Volume, by material and method

KAgO (I4/mmm)
- calculated, PET-MAD-S 1.6 (machine-learned potential): 22 Å³/atom
- calculated, PBE+D3(BJ): 21.96 Å³/atom
- calculated, DFT (PBE): 23.07 Å³/atom
- calculated, PET-OMat-S (machine-learned potential): 23.04 Å³/atom
- calculated, DFT (PBEsol): 21.62 Å³/atom
- calculated, DFT-LDA: 20.38 Å³/atom
- calculated, r2SCAN meta-GGA: 21.96 Å³/atom
- calculated, HSE06 hybrid DFT: 22.59 Å³/atom
- lab: 22.40 Å³/atom (diffraction)

YCo3 (R-3m)
- calculated, revTPSS: 13.99 Å³/atom
- calculated, DFT (PBEsol): 13.78 Å³/atom
- calculated, SevenNet-l3i5 (machine-learned potential): 14.53 Å³/atom
- calculated, PET-OMat-S (machine-learned potential): 14.35 Å³/atom
- calculated, MACE-MPA-0 (machine-learned potential): 14.64 Å³/atom
- calculated, r2SCAN meta-GGA: 14.69 Å³/atom
- calculated, DFT (PBE): 14.55 Å³/atom
- lab: 14.77 Å³/atom (diffraction)
- lab: 14.79 Å³/atom (diffraction)

CsCeP2S6 (P21/c)
- calculated, r2SCAN+rVV10: 25.91 Å³/atom
- lab: 26.08 Å³/atom (298 K, diffraction)

CaBi2Ta2O9 (Cmc21)
- calculated, HSE06 hybrid DFT: 13.51 Å³/atom
- calculated, r2SCAN meta-GGA: 13.38 Å³/atom
- calculated, HSEsol: 13.06 Å³/atom
- calculated, r2SCAN+rVV10: 13.1 Å³/atom
- lab: 13.21 Å³/atom (diffraction)

Ba2CaB6O12 (R-3)
- calculated, mBEEF: 12.92 Å³/atom
- calculated, HSE06 hybrid DFT: 12.71 Å³/atom
- calculated, MACE-MPA-0 (machine-learned potential): 13.23 Å³/atom
- calculated, r2SCAN meta-GGA: 12.46 Å³/atom
- calculated, r2SCAN+rVV10: 12.15 Å³/atom
- calculated, DFT (PBEsol): 12.32 Å³/atom
- lab: 12.48 Å³/atom (diffraction)

CsAg2BiS3 (P21/c)
- calculated, r2SCAN+rVV10: 26.18 Å³/atom
- calculated, r2SCAN meta-GGA: 27.08 Å³/atom
- lab: 26.34 Å³/atom (diffraction)

Sn2(SO4)F2·H2O (P21/c)
- calculated, r2SCAN+rVV10: 13.01 Å³/atom
- lab: 13.54 Å³/atom (diffraction)

Er3Cu4Ge4 (Immm)
- calculated, r2SCAN meta-GGA: 17.02 Å³/atom
- lab: 17.19 Å³/atom (diffraction)